Simulation summary

Formula & Symmetry & Case & Functional & Remark & Result & expt. \\
\hline
CaI₆MgV & P312 & (0001)-plane biaxial strain: +2%, cell clamped out of plane & vdW-DF-cx & - & magnetization M 0.33 μB/atom & - \\
CuRhZn₂ & P4mm & - & MS1 & - & volume per atom 13.0 Å3/atom & - \\
Ca₃Cd₂Pt₄Y & C2 & - & DFT (r2SCAN) & - & density of electronic states g(E) within roughly 0.4 eV on either side of the Fermi level 0.415 states/eV per atom; maximum phonon frequency at Γ (simulation cell) 225.1 cm⁻¹; excess enthalpy over a mechanical mixture of Immm Ca₂Pt₂Cd and Immm Y₂Pt₂Cd -1.560 meV per atom & - \\
ordered CsSr₀.₅Ca₀.₅H₃ & Fm-3m & - & DFT (LDA) & doubtful: it includes the strain energy of another functional's geometry & heat of formation -0.50 eV per atom & - \\
Al₂CuLiSe₄ & I-4 & - & DD-RSH-CAM & - & calculated smallest direct gap 3.693 eV & - \\
ClCsO₆Ti & P312 & +1.2% equibiaxial strain in (0001) & DFT (r2SCAN) & - & εs 12.7 & - \\
Ca2LuS3 & P-3m1 & - & DFT-PBEsol & - & calculated electronic band gap 0.00 eV & - \\
Ti3InB & Pm-3m & - & hybrid DFT (HSE06) & without LO-TO splitting & highest optical phonon frequency at Γ 700 cm⁻¹ & - \\
NbRh7 & Fm-3m & - & GFN1-xTB (tight binding) & - & lowest zone-centre optic mode frequency (negative when imaginary) 106.1 cm⁻¹ & - \\
tantalum digermanide & I4/mmm & - & SCAN & - & volume per atom 15.8 Å3/atom & TaGe2 (P6222): volume 15.79 Å³/atom (diffraction) \\
BiS₄Se₂Y₃ & Pm & - & HISS+SOC & doubtful: it includes the strain energy of another functional's geometry & excess enthalpy over a mechanical mixture of R-3m Bi₂S₂Se and R-3m Y₂S₂Se -4.864 meV per atom & - \\
AlCCo₂Fe & P4/mmm & (100)-plane biaxial strain: +2%, cell clamped out of plane & WC & - & density of electronic states g(E) within roughly 0.2 eV on either side of the Fermi level 0.787 states/eV per atom; spin polarization ratio near the Fermi energy -40.41 %; largest local spin magnetic moment μ_spin 0.807 μ_B & - \\
AsB₂N & P-4m2 & (001)-plane biaxial strain: +1.5%, cell clamped out of plane & DFT (LDA) & - & lowest zone-centre optic mode frequency (negative when imaginary) 312.5 cm⁻¹ & - \\
α-potassium bifluoride & I4/mcm & - & DFT-PBEsol & - & calculated electronic band gap 7.08 eV & - \\
BaCa2SeO6 & R-3 & +2% biaxial strain in the (0001) plane & hybrid DFT (HSE06) & - & calculated electronic band gap 4.42 eV & - \\
Cd2SeTe & R3m & +1% uniaxial strain along [0001] & DFT-PBEsol & - & volume per atom 31.4 Å3/atom & - \\
AgBa₂Fe & R3m & - & DFT-PBEsol & - & density of electronic states g(E) within roughly 0.4 eV on either side of the Fermi level 1.358 states/eV per atom; largest local spin magnetic moment μ_spin 2.717 μ_B & - \\
AgAlNiTi & F-43m & - & BEEF-vdW & - & lowest zone-centre optic mode frequency (negative when imaginary) 113.2 cm⁻¹ & - \\
BaCu2As2 & P4/nmm & - & OFR2 & - & calculated electronic band gap 0.00 eV & - \\
MnNb₄ & I4/m & +2% equibiaxial strain in (001) & PET-MAD-S 1.6 (machine-learned potential) & - & volume per atom 17.0 Å3/atom & - \\
CsCl-type CoFe & - & +1.2% equibiaxial strain in (110) & DFT (r2SCAN) & - & ρ 8.199 g/cm³; mean NN distance 2.456 Å; shortest bond length from Co to its first coordination sphere 2.456 Å; maximum first-shell Co–neighbour separation r_max 2.487 Å; εzz (z normal to the (110) plane) -0.688 % & unstrained CoFe (wairauite, Pm-3m): density 8.23 g/cm³ (calculated from X-ray cell) \\
AlB2-type calcium disilicide & P6/mmm & P = 2.5 GPa & DFT (r2SCAN) & - & density of electronic states g(E) within roughly 0.2 eV on either side of the Fermi level 0.469 states/eV per atom; mean Fermi velocity ⟨vF⟩ 6.925 10⁵ m/s & - \\
MgOSe & P2₁3 & - & DFT (r2SCAN) & doubtful: two programs disagree under PBEsol & excess enthalpy over a mechanical mixture of Pa-3 MgO₂ and Pa-3 MgSe₂ 25.81 meV per atom & - \\
A15 InNb₃ & - & P = 6 GPa & MACE-MPA-0 (machine-learned potential) & without LO-TO splitting & highest optical phonon frequency at Γ 144 cm⁻¹ & - \\